Crystal, Space group, Case, Functional, Remark, Calculated band gap [eV], observed
LaZrCoAu, Amm2, -, r2SCAN, -, 0.00, -
MgPb2Zn5Te8, P3m1, -, PBEsol, -, 0.82, -
Ga4Te2SeS, No. 156, -, PBE+D3(BJ), -, 0.47, -
BiAsTe, P3m1, on the lattice of BiSbTe, PBE+D3(BJ), -, 0.00, -
LaIr2, Fd-3m, -3% biaxial strain in the (001) plane, PBE, -, 0.00, "unstrained LaIr2 (Fd-3m): band gap = 0 eV (a metal, no gap)"
CoPtCu, P3m1, -, optB88-vdW, not the ground state, 0.00, -
double perovskite Ba2YNbO6, -, -2% isotropic strain within the (111) plane, LDA, -, 2.96, "unstrained Ba2YNbO6 (Fm-3m): band gap = 3.8 eV (powder, diffuse reflectance)"
cubic GaN, -, -, HSE06, -, 2.85, band gap = 3.3 eV (cubic)
VNbCO, No. 160, -, PBE, -, 0.00, -
calcite-type GaBO3, No. 167, -1.2% isotropic strain within the (0001) plane, PBEsol, -, 4.35, -
IrCu3, No. 65, P = 8 GPa, LDA, -, 0.00, -
W3O5Se4, No. 38, -, r²SCAN+rVV10, -, 0.00, -
Au4Ag5Sn3, No. 156, "(0001) in-plane biaxial strain of +2.4%, no out-of-plane cell relaxation", PBEsol, -, 0.00, -
cubic SrTiO3, -, [111] axis strained uniaxially by -1.6%, GW (G₀W₀@PBE), -, 3.31, "unstrained SrTiO3 (cubic perovskite, Pm-3m): band gap = 3.25 eV"
Al3AsSb2, No. 156, -, GW (G₀W₀@LDA), -, 0.77, -
AsSbSTe2, R3m, -, LDA (VWN), -, 0.32, -
PtPdNi2Si4, No. 6, -2% isotropic strain within the (100) plane, PBE, -, 0.00, -
rock-salt SrO, Fm-3m, at 10 GPa, GW (G₀W₀@LDA), -, 5.33, SrO (Fm-3m) at ambient pressure: band gap = 6.0 eV
BaBPF10, No. 189, +1.5% isotropic strain within the (0001) plane, PBE0@PBE, -, 10.39, -
AgAuS, No. 63, -, AM05, -, 0.24, -
TiMoSi2, No. 26, -, RPBE, -, 0.00, -
orthorhombic ZnSb, Pbca, +2% uniaxial strain along [100], HSE06, -, 0.66, unstrained ZnSb (Pbca): band gap = 0.5 eV (298 K)
SiO2, No. 40, +2% isotropic strain within the (100) plane, WC, -, 5.68, "unstrained SiO2 (amorphous, fused silica): band gap = 8.9 eV"
NaHSeO4, No. 14, -, LDA, -, 3.55, -